C4H2CdN2O2 (C2/c): theory against experiment

Volume. Calculations give 10.32 Å³/atom with r2SCAN+rVV10. Experiment gives 10.46 Å³/atom (100 K, diffraction).